## orthorhombic Zn2Cd2La4Sb3PO4 [Fmm2]
MACE-MPA-0 (machine-learned potential) results
V/N: 21.6 Å^3/atom

## tetragonal Ni4IrSc5 [P4/mmm]
PET-OMat-S (machine-learned potential) results
V/N: 16.1 Å^3/atom

## tetragonal ZrThN2I2 [P4mm]
SevenNet-l3i5+D3(BJ) (machine-learned potential) results
V/N: 24.0 Å^3/atom

## orthorhombic Al3N2P [Cmc2_1]
GGA-PBEsol results
V/N: 13.0 Å^3/atom

## orthorhombic Ir4Ti4LuGd [Cmmm]
SevenNet-0 (machine-learned potential) results
remark: doubtful: it relaxed to a cell whose proportions differ from the given one's by over 8%
V/N: 19.0 Å^3/atom

## orthorhombic ZnAlGa2Sc12 [Imm2]
PET-OMAD-S (machine-learned potential) results
V/N: 20.5 Å^3/atom

## tetragonal Zn4Pt5Mg [P4/mmm]
SevenNet-0 (machine-learned potential) results
V/N: 15.0 Å^3/atom

## SrRh2Zn [R-3m]
PET-MAD-S 1.6 (machine-learned potential) results
V/N: 21.9 Å^3/atom

## Sc2Al4As5Se [C2]
r²SCAN results
V/N: 19.3 Å^3/atom

## monoclinic Sb3AsS6 [P2_1/m]
rVV10 results
V/N: 25.6 Å^3/atom

## Hf4NbMoN6 [Amm2]
HSE results
V/N: 11.1 Å^3/atom

## orthorhombic InScCaO4 [Cmc2_1]
HSE results
V/N: 12.2 Å^3/atom

## In2Ga2SSe3 [Pm]
HSE06+D3 results
V/N: 26.7 Å^3/atom

## cubic Ca3PBr3 [Pm-3m]
vdW-DF2 results
V/N: 30.5 Å^3/atom

## cubic strontium titanium trioxide [Pm-3m]
r²SCAN results
V/N: 12.0 Å^3/atom
experiment: volume 11.91 Å³/atom (diffraction)

## rhombohedral Hf3WY3N8 [R-3m]
r²SCAN results
V/N: 13.1 Å^3/atom

## tetragonal PdRbCsH4 [I-4m2]
SevenNet-l3i5 (machine-learned potential) results
V/N: 24.4 Å^3/atom

## tetragonal CuAu2Sc3 [P4/mmm]
MACE-MPA-0 (machine-learned potential) results
V/N: 18.9 Å^3/atom

## monoclinic Al2SeSTe [Cc]
GGA-PBEsol results
V/N: 26.3 Å^3/atom

## monoclinic CdPd5 [C2/m]
SevenNet-0 (machine-learned potential) results
V/N: 16.1 Å^3/atom

## Sr8Te3SeH8 [C2/m]
HSE results
V/N: 22.1 Å^3/atom

## monoclinic Al5Ir2Co2Pt [Cm]
GGA-PBEsol results
V/N: 12.8 Å^3/atom

## SnGe3Te4 [Amm2]
r²SCAN+rVV10 results
V/N: 28.4 Å^3/atom

## Al2InB3P3Sb3 [P31m]
HSE results
V/N: 20.0 Å^3/atom

## tetragonal Zn3Mg2S5 [I-4m2]
r²SCAN+D3(BJ) results
V/N: 20.5 Å^3/atom

## tetragonal Zr2CaSrO6 [I-42m]
r²SCAN results
V/N: 13.6 Å^3/atom

## rhombohedral GaAl3Cd4As4S4 [R3m]
GGA-PBEsol results
V/N: 23.5 Å^3/atom

## MgCdHg3O5 [Cm]
optPBE-vdW results
V/N: 14.0 Å^3/atom

## cubic Hg4SrBa [F-43m]
GGA-PBEsol results
V/N: 28.0 Å^3/atom

## Ta4SnC2As [P-6m2]
GGA-PBEsol results
V/N: 14.7 Å^3/atom

## Mg5Cu [P-62m]
SevenNet-0 (machine-learned potential) results
V/N: 20.0 Å^3/atom

## CdSnO2 [P21/m]
r²SCAN results
V/N: 16.3 Å^3/atom